DFT results

Q: What does HSE06 give for TiS3 (titanium trisulfide) (P2_1/m)?
A: The calculated largest eigenvalue gap in the neighborhood of the Fermi level is 1.092 eV and the calculated energy gap between occupied and unoccupied states is 1.092 eV.
In the lab, it shows an optical gap of 1.0 eV (rounded literature value).

Task: estimate the HISS result for FeVO4 (iron vanadate) (Pnc2) (remark: not the ground state).
Answer: calculated largest eigenvalue gap in the neighborhood of the Fermi level 3.048 eV, calculated energy gap between occupied and unoccupied states 3.048 eV and maximum local spin moment 4.227 μB
When FeVO4 (P-1) is measured, the optical gap is 2.1 eV and the ordered moment is 4.51 μB (for Fe, the largest of three sites, along the ellipse's major axis, at 2 K, by neutron diffraction).

Task: estimate the PBEsol result for a Nb dopant on a Zn site (NbZn) in gahnite (zinc aluminate) (1/8 substitution) (remark: doubtful: the moment doesn't fit the electron count, so bands are partly filled on this k-mesh).
Answer: calculated largest eigenvalue gap in the neighborhood of the Fermi level 3.705 eV and calculated energy gap between occupied and unoccupied states 0.000 eV

Task: estimate the DD-r2SCANH result for a neutral Br vacancy (VBr) in CsNiBr3 (cesium nickel bromide) (P6_3/mmc) (cell size N_atoms = 30).
Answer: calculated largest eigenvalue gap in the neighborhood of the Fermi level 2.355 eV, calculated energy gap between occupied and unoccupied states 1.694 eV, M_tot per cell 11 μB and maximum local spin moment 1.679 μB

Task: estimate the revM06 result for a P dopant on a Po site (PPo) in Ba2CdPoO6 (Fm-3m) (1/4 substitution).
Answer: calculated largest eigenvalue gap in the neighborhood of the Fermi level 1.596 eV, calculated energy gap between occupied and unoccupied states 0.000 eV, M_tot per cell 1 μB and maximum local spin moment 0.165 μB

Task: estimate the DD-r2SCANH result for CsAcS2 (R-3m).
Answer: calculated largest eigenvalue gap in the neighborhood of the Fermi level 4.521 eV and calculated energy gap between occupied and unoccupied states 4.521 eV

Task: estimate the TPSSh result for a neutral K-on-Tl antisite defect (KTl) in K2TlCl3 (Immm) (cell size N_atoms = 30).
Answer: calculated largest eigenvalue gap in the neighborhood of the Fermi level 5.069 eV and calculated energy gap between occupied and unoccupied states 5.069 eV

Task: estimate the r2SCAN result for Pt substituting for B in Mg3BN3 (P63/mmc) (1 in 6).
Answer: calculated largest eigenvalue gap in the neighborhood of the Fermi level 1.008 eV and calculated energy gap between occupied and unoccupied states 0.000 eV